[DFT (LDA)] AgAsCaO₄ (No. 82), strontium-for-calcium substitution (Sr(Ca)), 1/4 substitution (remark: doubtful: it includes the strain energy of another functional's geometry): substitution energy = 0.15 eV
[MACE-MPA-0 (machine-learned potential)] LaZn₄ (No. 63): E_f = -0.34 eV per atom [observed: formation enthalpy = -162 kJ/mol (powder, 298 K, solution calorimetry in liquid tin)]
[DFT-PBEsol] Ag₂AlTi(110) surface (No. 123), 4.2 Å thick layer: workfunction = 4.30 eV
[DFT-PBEsol] In₂TiZn (No. 123): bulk modulus B_0 = 96 GPa
[DFT-PBEsol] Hf5Te4 (I4/m), Sn substituting for Hf (13-fold site), 1 in 15: DOS within ~0.4 eV of E_F = 0.534 states/eV per atom
[DFT-r2SCAN] Ag3Cu2Al5 (Cm), Zn substituting for Al (next to 1 Ag, 6 Al and 5 Cu), 1 in 15: substitution energy = -0.07 eV
[DFT-r2SCAN] Cs2ScCl5 (P4/mmm), Hf substituting for Sc, 1 in 4: total spin moment m_s of the cell = 0.999 μ_B, largest local magnetic moment (spin contribution) = 0.369 μ_B
[DFT-HSE06] ordered Pt₂CuIn₀.₅Ga₀.₅ (No. 139): volume = 14.8 A^3/atom
[DFT-HSE06] Ir2RhNiAl4 (P4mm), neutral Ir-on-Ni antisite, 32-atom cell, from the pure elements (remark: doubtful: it includes the strain energy of another functional's geometry): ΔE_f = -0.85 eV
[DFT-r2SCAN] Al₃Ca₂Cu₇ (No. 10), neutral vacancy on the calcium sublattice (V(Ca)), supercell of 24 atoms: DOS within ~0.4 eV of E_F = 0.418 states/eV per atom
[DFT-r2SCAN] Cu₂MgS₃SeSi (No. 8): volume = 19.3 A^3/atom
[rMS-RPBEl] B₅Ir₃Mo₂ (No. 44), neutral carbon interstitial defect (Cᵢ), 50-atom host supercell, chemical potentials taken from the elemental phases (remark: doubtful: it includes the strain energy of another functional's geometry): ΔE_f = 3.51 eV
[BEEF-vdW] TiMo3Se2Te6 (P3m1): DOS within ~0.4 eV of E_F = 0.296 states/eV per atom
[r²SCAN+D4] Cd₂S₆TeZn₅ (No. 160), neutral vacancy on the zinc sublattice (V(Zn)) (site 2 of 5), supercell of 42 atoms (remark: doubtful: the moment doesn't fit the electron count, so bands are partly filled on this k-mesh): total spin moment m_s of the cell = 1 μ_B, largest local magnetic moment (spin contribution) = 0.252 μ_B
[DFT-r2SCAN] Ba₂NiSi₃ (No. 189), germanium-for-silicon substitution (Ge(Si)) (site 1 of 2), 1/18 substitution: DOS within ~0.4 eV of E_F = 0.344 states/eV per atom
[vdW-DF-cx] C₇Hf₂Ta₅ (No. 166): DOS within ~0.4 eV of E_F = 0.284 states/eV per atom